First-principles data

Sr2TiSnO6 in #225 was studied in DFT (PBEsol) (remark: doubtful: the result may have an error that comes from the set-up or the analysis), where its electron band mass equals 2.93 m_e.
Hg3PSb in #25 was studied in DFT (PBEsol), where its electronic density of states near the Fermi level (within about 0.2 eV) equals 0.348 states/eV per atom.
LiCo2S4 in Fd-3m was studied in DFT (PBE) (remark: doubtful), where its electronic density of states near the Fermi level (within about 0.4 eV) equals 0.610 states/eV per atom.
NbTaCSi in R3m (at 5 GPa) was studied in DFT (PBEsol), where its mean atomic volume equals 14 A^3/atom.
Within rev-vdW-DF2, ZrSnPtSe6 in R3 (+1.6% biaxial strain in the (0001) plane, other dimensions held) is found to have a total energy per atom referenced to zero strain of 4.190 meV/atom and a mean biaxial stress (tension positive) of 1.696 GPa.
PbGe in F-43m was studied in DFT (PBEsol), where its mean atomic volume equals 31 A^3/atom.
ordered FeSn0.5Si0.5 in #187 (under an applied pressure of 3 GPa) was studied in DFT (PBEsol), where its computed bandgap equals 0.0 eV.
SnReSe4 in #10 was studied in PET-OMat-S (machine-learned potential) (remark: doubtful: it includes the strain energy of another functional's geometry), where its E_form equals -0.2 eV atom⁻¹.
Within LAK, an atomically thin sheet of ordered W0.5Mo0.5S2 is found to have an electron affinity of 4.0 eV.
Within DFT (PBEsol), VMoCSi in #156 is found to have an E_form of -0.2 eV atom⁻¹.
TaCoCu in #74 was studied in DFT (r2SCAN), where its electronic density of states near the Fermi level (within about 0.2 eV) equals 1.151 states/eV per atom.
Cr in #229 was studied in DFT (PBE), where its mean atomic volume equals 12 A^3/atom. As measured, it has a volume of 11.99 Å³/atom (diffraction).
α-SnSe was studied in rev-vdW-DF2, where its mh* (harmonic average over directions) equals 0.249 m_e. When it is measured, the hole mass is 0.15 m_e (orthorhombic, distorted NaCl).
Pb2GeSe3 in #164 (under biaxial strain of +1% in the (10-10) plane) was studied in DFT (PBEsol), where its total energy per atom referenced to zero strain equals 1.468 meV/atom and its mean biaxial stress (tension positive) equals 0.953 GPa.
Li2Sn2O5 in Ccc2 (+1.5% uniaxial strain along [010]) was studied in HSE06@PBE, where its computed minimum direct band gap equals 3.543 eV.
Within DFT (r2SCAN), TiWO5 in #31 is found to have a unit-cell parameter a of 3.775 Å, a b-axis length of 3.895 Å, a cell length c of 12.53 Å, a density of 5.619 g/cm³, a ⟨dNN⟩ of 1.795 Å and a shortest bond length from Ti to its first coordination sphere of 1.684 Å.